DFT results

SrCaSi in Pnma, (100) surface, 8.1 Å film
functional: HSE
CBM depth below vacuum: 1.83 eV

Cu6In3Sc2GaO12 in P-31m
functional: MACE-MPA-0 (machine-learned potential)
shear sound speed (polycrystalline): 2.696 km s⁻¹
θD from the mean sound velocity: 379.8 K

Pt in No. 225, point defect Pd_Pt, 1-in-27 replacement
functional: LDA
remark: doubtful
DOS near EF (about ±0.4 eV): 1.547 states/eV per atom

CdMnTe2 in No. 8, point defect Br_Te (next to 1 Cd and 3 Mn), 1-in-16 replacement
functional: MACE-MPA-0+D3(BJ) (machine-learned potential)
substitution energy E_sub: -0.34 eV

Mo2S2SeTe in No. 8
functional: PBE+D3(BJ)
atomic volume: 19.3 Å³ per atom

AuCuSn2 in P-3m1, (10-10) surface, 14.7 Å film
functional: GGA-PBEsol
work function: 4.33 eV

Sb2SSeI2 in No. 26, point defect Te_Se, 1-in-4 replacement
functional: PBE+D3(BJ)
lattice constant a: 4.095 angstrom
unit-cell parameter b: 10.34 angstrom
lattice parameter c: 8.608 angstrom
average distance from the dopant site to its 3 nearest neighbors: 2.906 angstrom
change in cell volume per atom: 1.792 %

(001)-oriented ZrTi2N3 surface in No. 71, 18.6-Å-thick slab
functional: GGA-PBE
mean nearest-neighbor separation: 2.121 angstrom
slab thickness d between the centres of the outermost atoms: 16.97 angstrom
minimum nearest-neighbour distance: 2.018 angstrom

fcc Co
functional: LDA
magnetization M: 1.54 Bohr magnetons per atom
measured: saturation moment per atom 1.75 μB (fcc)

(010)-oriented CaCdZn surface in No. 46, 16.0-Å-thick slab
functional: GGA-PBE
calculated bandgap energy: 0.00 eV

(10-10)-oriented wurtzite GaN surface in No. 186, 11.2-Å-thick slab
functional: MS2
remark: doubtful: it includes the strain energy of another functional's geometry
surface energy per unit area: 1.88 J/m^2

BN in No. 187, free-standing 2D crystal, 1-layer
functional: rVV10
cleavage energy: 0.41 J/m^2

(001)-oriented B1 NaF surface, 6.8-Å-thick slab
functional: LDA
CBM depth below vacuum: 1.25 eV

ordered Ge0.7Si0.3 in No. 8, point defect As_Ge (site 1 of 7), 1-in-21 replacement
functional: revPBE
remark: doubtful: it includes the strain energy of another functional's geometry
substitution energy E_sub: 0.52 eV

MgCuClBr3 in No. 8
functional: LDA
magnetization M: 0.00 Bohr magnetons per atom

antiferrodistortive SrTiO3, neutral point defect V_O (6-fold site), 40-site supercell
functional: GGA-PBEsol
mean outward displacement of first-shell atoms from the defect site: 0.141 angstrom
largest host-atom relaxation distance: 0.170 angstrom

(010)-oriented LuYNi2In surface in No. 38, 5.7-Å-thick slab
functional: GGA-PBEsol
surface energy per unit area: 1.53 J/m^2

(110)-oriented ordered PbS0.5Se0.5 surface in No. 123, 6.0-Å-thick slab
functional: PBE0@PBE
calculated smallest direct gap: 2.643 eV
measured: bulk PbS0.5Se0.5 (alloy, Fm-3m): band gap 0.33 eV (300 K)

WMoS2Te2 in No. 156, point defect P_S (next to 3 W), 25% P substitution
functional: PBE+D3(BJ)
lattice constant a: 3.315 angstrom
lattice parameter c: 12.66 angstrom
average distance from the dopant site to its 3 nearest neighbors: 2.409 angstrom
change in cell volume per atom: -0.681 %

AuInSn, film, in (110) orientation,, ~9 Å thick, outermost In replaced by Bi
functional: GGA-PBE
mean nearest-neighbor separation: 2.908 angstrom
distance between the outermost atomic planes: 7.306 angstrom
distance from a substituent to the closest unsubstituted atom of the slab: 2.928 angstrom

ordered PtGe0.5Si0.5 in No. 26
functional: PET-MAD-S 1.6 (machine-learned potential)
remark: without LO-TO splitting
highest optical phonon frequency at Γ: 360 cm^-1

Fe3Co2 in R-3m, (0001) surface, 8.2 Å film
functional: GGA-PBE
work function: 4.31 eV

CrPS4 in No. 12, free-standing 2D crystal, 1-layer
functional: LDA
maximum atom-resolved spin moment: 2.897 μB

ordered InSe0.5S0.5 in No. 160, free-standing 2D crystal, 1-layer
functional: PBEsol+D3(BJ)
remark: doubtful
E_vac − E_VBM: 6.31 eV

(11-20)-oriented WZ AlAs surface, 12.1-Å-thick slab
functional: PBE0@PBE
calculated smallest direct gap: 2.978 eV
measured: bulk AlAs (F-43m): smallest direct gap 3.02 eV (300 K)

Na2ZnTaO4 in P-6m2, neutral Ta vacancy, 32-atom cell
functional: GGA-PBE
DOS near EF (about ±0.4 eV): 0.176 states/eV per atom

(001)-oriented rutile VO2 surface in No. 136, 7.1-Å-thick slab
functional: GGA-PBE
DOS near EF (about ±0.2 eV): 0.452 states/eV per atom
spin polarisation in the vicinity of the Fermi level: 95.26 %
maximum atom-resolved spin moment: 0.989 μB

(100)-oriented KAgTe surface in No. 129, 7.1-Å-thick slab
functional: PBE+D3(BJ)
remark: doubtful: it includes the strain energy of another functional's geometry
surface energy per unit area: 0.47 J/m^2

Sn2GeSeTe2 in P3m1, In substituting for Sn (next to 6 Te), 1 in 8
functional: RPBE
calculated HOMO-LUMO energy gap ΔEHL: 0.000 eV

BiSb5Se3Te6 in No. 8, free-standing 2D crystal, 1-layer
functional: HSE06@PBE
calculated bandgap energy: 1.08 eV

HfZrSe2Te2 in No. 6, free-standing 2D crystal, 3L
functional: LDA
remark: doubtful
work function: 5.20 eV

ZrTe2 in P-3m1, sheet, 3 layers
functional: GGA-PBEsol
DOS near EF (about ±0.2 eV): 0.338 states/eV per atom